Simulation summary

1. CdS4Sb2 (space group C2/m): GW (G0W0 from r2SCAN) calculated band-gap energy 1.9 eV
2. AgGaSe2 (space group P-4m2), +1.6% strain applied along the [110] axis: GW (G0W0 from r2SCAN) calculated band-gap energy 0.8 eV [lab value: unstrained AgGaSe2 (I-42d): band gap = 1.83 eV]